zinc-blende ZnS (F-43m) | LDA | calculated largest eigenvalue gap in the neighborhood of the Fermi level 1.857 eV | calculated occupied-unoccupied gap 1.857 eV; vs experimental value: band gap 3.68 eV (zincblende, 300 K)
Ba3SiO5 (I4/mcm), Ni substituting for Si, 1 in 4 | r2SCAN+rVV10 | calculated largest eigenvalue gap in the neighborhood of the Fermi level 2.582 eV | calculated occupied-unoccupied gap 0.000 eV
magnesium tantalate (P4₂/mnm), Sn atom occupying a Ta lattice site (Sn_Ta), substituted fraction x = 1/8 | r2SCAN+D3(BJ)-ATM | calculated largest eigenvalue gap in the neighborhood of the Fermi level 3.630 eV | calculated occupied-unoccupied gap 0.000 eV; vs experimental value: undoped MgTa2O6 (P42/mnm): band gap 4.28 eV (absorption edge in optical transmission)
Cd2STe (I-42d), neutral Te-on-S antisite, 40-atom cell | HSE06 | calculated largest eigenvalue gap in the neighborhood of the Fermi level 1.601 eV | calculated occupied-unoccupied gap 1.601 eV
Ga₅N₂P₂As (Imm2), S atom occupying a N lattice site (S_N) (site 2 of 2), substituted fraction x = 1/10 | r2SCAN+D3(BJ)-ATM | calculated largest eigenvalue gap in the neighborhood of the Fermi level 0.839 eV | calculated occupied-unoccupied gap 0.000 eV
thallium metaphosphate (P2₁/c) | r²SCAN | calculated largest eigenvalue gap in the neighborhood of the Fermi level 4.287 eV | calculated occupied-unoccupied gap 4.287 eV
Ag₂CaO₄ (I4₁/a), Cu atom occupying an Ag lattice site (Cu_Ag), substituted fraction x = 1/8 | SCAN+rVV10 | calculated largest eigenvalue gap in the neighborhood of the Fermi level 1.199 eV | calculated occupied-unoccupied gap 1.199 eV
TlSnCl3 (R-3), neutral Sn vacancy, 30-atom cell | MS-PBEl | calculated largest eigenvalue gap in the neighborhood of the Fermi level 2.155 eV | calculated occupied-unoccupied gap 2.155 eV